Simulation summary

OFR2 gives ordered NbW0.5Mo0.5 (P4/mmm) an average DOS within approximately ±0.4 eV of the Fermi level of 0.687 states/eV per atom.
MS-B86bl predicts that manganese substituting for tantalum (Mn_Ta) in HfTaNb6 (Amm2) (25% Mn) has an average DOS within approximately ±0.4 eV of the Fermi level of 1.308 states/eV per atom.
DFT (LDA) predicts that magnesium substituting for yttrium (Mg_Y) in hexagonal YSi2 (1 in 8) has an average DOS within approximately ±0.4 eV of the Fermi level of 0.514 states/eV per atom.
DFT-HSE06 gives a neutral missing ruthenium atom (V_Ru) in MgSc2Ru4Al (P4/mmm) (32-atom cell) an average DOS within approximately ±0.4 eV of the Fermi level of 0.624 states/eV per atom.
DFT-HSE06 gives La2Y2Hf3 (Amm2) an average DOS within approximately ±0.4 eV of the Fermi level of 1.148 states/eV per atom and an enthalpy of mixing ΔH_mix from the I4/mmm end members Y4Hf3 and La4Hf3 of 25.07 meV atom⁻¹.
AM05 predicts that RbCo2Se2 (I4/mmm) has an average DOS within approximately ±0.4 eV of the Fermi level of 0.873 states/eV per atom, a degree of spin polarisation around E_F of 22.35 % and a highest spin magnetic moment among all atomic sites of 0.767 Bohr magnetons. Experiment gives it an ordered moment of 0.59 μB (single crystal, for Co, SQUID-VSM magnetisation).
SCAN+rVV10 predicts that gallium substituting for zinc (Ga_Zn) in B2 ScZn (Pm-3m) (1 in 16) has an average DOS within approximately ±0.4 eV of the Fermi level of 0.721 states/eV per atom.
DFT-PBEsol predicts that a neutral missing oxygen atom (V_O) (site 2 of 2) in La2PdZnAs2O2 (P-4m2) (32-atom cell) has an average DOS within approximately ±0.4 eV of the Fermi level of 0.380 states/eV per atom.
DFT-r2SCAN gives a neutral Ga vacancy in Ca2GaBi4 (I4/mmm) (28-atom cell) (remark: doubtful) an average DOS within approximately ±0.4 eV of the Fermi level of 0.428 states/eV per atom.
DFT-HSE06 gives osmium substituting for ruthenium (Os_Ru) in RuSn2 (I4/mcm) (1 in 8) an average DOS within approximately ±0.4 eV of the Fermi level of 0.467 states/eV per atom.
DFT-r2SCAN gives iron substituting for cobalt (Fe_Co) (8-fold site) in MnCo4Ga3 (R-3m) (1 in 16) (remark: doubtful: the average over energy may be far from the value at the Fermi level itself, and can even change the other way) an average DOS within approximately ±0.4 eV of the Fermi level of 0.583 states/eV per atom and a degree of spin polarisation around E_F of 1.18 %.
DFT-r2SCAN predicts that a neutral titanium antisite on the gallium site (Ti_Ga) (next to 8 Ga and 4 Ti) in TiNbGa6 (P4/mmm) (32-atom cell) has an average DOS within approximately ±0.4 eV of the Fermi level of 0.293 states/eV per atom.